## monoclinic GaTlSe2
BLYP results
remark: it relaxed far from the starting structure
lattice constant a: 11.353 Å
lattice constant b: 11.417 Å
lattice constant c: 16.633 Å
cell angle β: 100.01 degrees
experimental value: a = 10.772, b = 10.771, c = 15.636 Å (monoclinic layered, literature crystal structure, on the paper's own axes)